[DFT-LDA] Au: cell volume per atom = 16.8 A^3/atom [measured: volume = 16.88 Å³/atom (293 K, diffraction)]
[DFT (PBE)] monoclinic V₉CrFe₂Ga₄ (Pm, monoclinic): cell parameter a = 4.705 angstrom, length of lattice vector b = 4.682 angstrom, c-axis lattice parameter = 9.473 angstrom, lattice parameter β (conventional cell) = 90.20 deg
[SevenNet-l3i5 (machine-learned potential)] rhombohedral Hf₂Ta₃C₅ (R3̄m, rhombohedral), biaxially strained by -1% in the (0001) plane: energy relative to the unstrained structure = 3.706 meV per atom, mean in-plane stress (negative in compression) = -5.113 GPa
[DFT-LDA] orthorhombic Ag₇Cd (Cmmm, orthorhombic), biaxially strained by -1% in the (010) plane (remark: doubtful): energy relative to the unstrained structure = 1.210 meV per atom
[PET-MAD-S 1.6 (machine-learned potential)] cubic LuN (Fm3̄m, cubic): cell volume per atom = 13.1 A^3/atom [measured: volume = 13.53 Å³/atom (diffraction)]
[DFT (PBE)] rhombohedral Li₃ZnSn (R3m, rhombohedral), +1.2% strain applied along the [0001] axis: cell parameter a = 4.556 angstrom, c-axis lattice parameter = 14.37 angstrom, density = 3.951 g/cm3, average distance from each atom to its closest neighbor = 2.766 angstrom, shortest Zn nearest-neighbour distance = 2.738 angstrom, longest Zn–neighbour distance in the first coordination sphere = 3.313 angstrom
[PBE+D3(BJ)] CdI2-type MgI₂, shear strain of +1.12% between the [11̄00] and [112̄0] directions: εs = 7.5
[DFT (PBEsol)] TaVW2 (Pmmm): lowest zone-centre optic mode frequency (negative when imaginary) = 145.0 1/cm